Computed values

copper(II) selenide (CuSe) in #186
functional: PBE
remark: without LO-TO splitting
top zone-centre optical mode: 213 cm-1
observed: CuSe (hexagonal CuSe, P63/mmc): highest zone-centre phonon = 262 cm⁻¹ (powder, micro-Raman spectroscopy)

ordered GaTe0.5S0.5 in #187
functional: MACE-MPA-0+D3(BJ) (machine-learned potential)
remark: without LO-TO splitting
top zone-centre optical mode: 292 cm-1

BGaN2 in #156
functional: PET-OMAD-S (machine-learned potential)
remark: without LO-TO splitting
top zone-centre optical mode: 1028 cm-1

La2Ti2O5Te in P4/mmm
functional: MACE-MPA-0 (machine-learned potential)
remark: without LO-TO splitting
top zone-centre optical mode: 628 cm-1